First-principles data

Within HSE06, vanadium(II) sulfide (P1) is found to have a computed least direct gap of 1.10 eV.
Cs₃NbTeS₃ (Pm) was studied in HSE06, where its computed least direct gap equals 2.59 eV.
LaBiO₄ (P2/c) was studied in HSE06+D3, where its computed least direct gap equals 2.60 eV, its computed band gap with spin-orbit coupling equals 2.62 eV, its density equals 7.96 g/cm³ and its energy above competing phases equals 18 meV/atom.
FeSiAsP (Pnma) was studied in r2SCAN, where its computed least direct gap equals 0.58 eV.
Within HSE06, aluminium chromate (Pbcn) is found to have a computed least direct gap of 3.63 eV.
Within HSE06, zinc tin diphosphide (Pna2₁) is found to have a computed least direct gap of 1.71 eV. Experimentally, ZnSnP2 (I-42d) has a band gap of 1.62 eV.
Within rev-vdW-DF2, TlGa₅O₈F₂ (C2/m) is found to have a computed least direct gap of 1.10 eV.
LiMgAlTeO6 (R3) was studied in HSE06, where its computed least direct gap equals 5.55 eV.
Within HSE06, Cs₅As₃O₁₀ (P2₁2₁2₁) is found to have a computed least direct gap of 5.33 eV.
Sr3Mg4ON4 (R-3m) was studied in HSE06, where its computed least direct gap equals 3.11 eV.
Within HSE06, Li₂ScO₂F (P-3m1) is found to have a computed least direct gap of 6.69 eV.
Within HSEsol, K₅AgPb₃I₁₂ (P1) is found to have a computed least direct gap of 3.53 eV, a density of 4.23 g/cm³ and an energy above competing phases of 21 meV/atom.
Within HSE06, NH₄RbCd₂F₆ (Pmn2₁) is found to have a computed least direct gap of 5.36 eV and a computed band gap with spin-orbit coupling of 5.35 eV.
ordered CdSe₀.₅S₀.₅ (I4₁/amd) was studied in HSE06, where its computed least direct gap equals 1.54 eV and its computed band gap with spin-orbit coupling equals 0.64 eV.
Bi2Ga4O9 (Pbam) was studied in r2SCANh, where its computed least direct gap equals 4.23 eV, its computed band gap with spin-orbit coupling equals 4.04 eV, its density equals 7.20 g/cm³ and its energy above competing phases equals -23 meV/atom. In experiments on it, the band gap is 2.75 eV (powder).
Within HSE06, NaAgGaAlO₄ (Pc) is found to have a computed least direct gap of 3.43 eV, a computed band gap with spin-orbit coupling of 2.94 eV, a density of 4.63 g/cm³ and an energy above competing phases of 27 meV/atom.
Ga₂TaSbO₈ (P2/c) was studied in HSE06, where its computed least direct gap equals 4.77 eV and its computed band gap with spin-orbit coupling equals 4.68 eV.
FePt5I12 (I-4m2) was studied in HSE06, where its computed least direct gap equals 0.97 eV.
Within r2SCAN+rVV10, CuAlSi₂N₄ (I-4) is found to have a computed least direct gap of 3.10 eV.
SrCu₂O₂ (I4₁/amd) was studied in r2SCAN, where its computed least direct gap equals 2.12 eV. In experiments on SrCu2O2 (I41/amd), the band gap is 3.34 eV (polycrystal, spectroscopic ellipsometry).
K₄BeAs₂ (R-3m) was studied in HSE06, where its computed least direct gap equals 1.63 eV and its computed band gap with spin-orbit coupling equals 1.56 eV.
CaSb₂O₄ (P4₂/mbc) was studied in HSE06, where its computed least direct gap equals 3.62 eV.
cadmium selenogallate (R3) was studied in HSE06, where its computed least direct gap equals 2.36 eV and its computed band gap with spin-orbit coupling equals 2.24 eV. Measurements on CdGa2Se4 (I-4) find a smallest direct gap of 2.43 eV (direct, optical absorption). Measurements on CdGa2Se4 (defect chalcopyrite, I-4) find a band gap of 2.43 eV (298 K).
LiGaSiTeSe₃ (P1) was studied in HSE06, where its computed least direct gap equals 3.07 eV and its computed band gap with spin-orbit coupling equals 2.78 eV.